## rhombohedral AlBiO3
HSE06 results
calculated minimum direct energy gap: 4.01 eV

## GaKRb2F6 in Fm-3m
LDA results
calculated minimum direct energy gap: 6.35 eV

## ordered Cs0.5Na1.5O in P-3m1
r2SCAN+rVV10 results
calculated minimum direct energy gap: 1.91 eV

## CsCu3O2 in P-3m1
HSE06 results
calculated minimum direct energy gap: 3.00 eV

## CoGeO3 in C2/c
r2SCAN+U results
calculated minimum direct energy gap: 2.15 eV

## NbLaCa2O6 in P21
HSE06 results
calculated minimum direct energy gap: 5.40 eV

## ScCs3Br6 in R-3
HSE06 results
calculated minimum direct energy gap: 4.90 eV

## PdK2O2 in Immm
HSE06 results
calculated minimum direct energy gap: 3.55 eV

## lithium aluminium oxide in P63mc
HSE06 results
calculated minimum direct energy gap: 8.44 eV
density: 3.39 g cm⁻³
energy relative to the most stable decomposition products: 39 meV atom⁻¹
measured: LiAlO2 (phase not stated): density = 2.55 g/cm³

## NaHfI5 in P-1
r²SCAN results
calculated minimum direct energy gap: 2.51 eV

## BaSbO3 in R-3
HSE06 results
calculated minimum direct energy gap: 2.73 eV
measured: BaSbO3 (breathing-distorted cubic perovskite, Fm-3m): smallest direct gap = 2.54 eV (powder, 300 K, diffuse reflectance spectroscopy)

## caesium hexachlorotantalate in F-43m
HSE06 results
calculated minimum direct energy gap: 4.05 eV

## Ba2LuNbO6 in I4/m
r2SCANh results
calculated minimum direct energy gap: 4.41 eV
density: 7.23 g cm⁻³
energy relative to the most stable decomposition products: -89 meV atom⁻¹

## sodium bismuth disulfide in C2
HSE06+D3 results
calculated minimum direct energy gap: 1.37 eV
density: 5.47 g cm⁻³
measured: NaBiS2 (alloy, Fm-3m): band gap = 1.4 eV (nanostructure, optical absorption)

## Lu4O5I2 in P-4m2
HSE06 results
calculated minimum direct energy gap: 2.89 eV

## Cr2BeSe4 in Fd-3m
HSE06 results
calculated minimum direct energy gap: 1.80 eV

## ZnRbAs in P63/mmc
HSE06 results
calculated minimum direct energy gap: 1.09 eV

## Bi4O5Se in P2/c
HSE06 results
calculated minimum direct energy gap: 2.09 eV

## bismuth zinc titanate in R3
HSE06 results
calculated minimum direct energy gap: 4.32 eV
density: 8.06 g cm⁻³
energy relative to the most stable decomposition products: 44 meV atom⁻¹

## KLiZnCl4 in I-4
r2SCANh results
calculated minimum direct energy gap: 6.40 eV
density: 2.28 g cm⁻³
energy relative to the most stable decomposition products: 2 meV atom⁻¹

## mercuric molybdate in C2/c
HSE06 results
calculated minimum direct energy gap: 3.83 eV

## Sr2SiSe4 in P21
HSEsol results
calculated minimum direct energy gap: 3.39 eV
density: 4.50 g cm⁻³
energy relative to the most stable decomposition products: -30 meV atom⁻¹

## YCd4O10B3 in Cm
HSE06 results
calculated minimum direct energy gap: 3.89 eV
density: 5.65 g cm⁻³
energy relative to the most stable decomposition products: 6 meV atom⁻¹

## Co4Li2O5 in I-4m2
HSE06 results
calculated minimum direct energy gap: 3.08 eV

## K2AuSb in Cmcm
r2SCAN+rVV10 results
calculated minimum direct energy gap: 1.28 eV

## iron orthovanadate in I-4
r2SCAN+U results
calculated minimum direct energy gap: 2.94 eV
measured: FeVO4 (P-1): optical gap = 2.1 eV

## TaBaRbS4 in Pnma
HSEsol results
calculated minimum direct energy gap: 3.35 eV
calculated SOC-corrected band gap: 3.32 eV
density: 4.37 g cm⁻³
energy relative to the most stable decomposition products: -18 meV atom⁻¹

## CsSrCl3 in Pnma
HSE06 results
calculated minimum direct energy gap: 6.70 eV

## Cl6O7 in C2
r2SCAN+D4 results
calculated minimum direct energy gap: 1.30 eV

## PdBaS2 in Cmcm
HSE06 results
calculated minimum direct energy gap: 1.19 eV

## Ba2ThO4 in P21/c, no spin
r²SCAN results
calculated minimum direct energy gap: 3.96 eV

## dirubidium selenide in P-62m
r2SCAN+rVV10 results
calculated minimum direct energy gap: 2.04 eV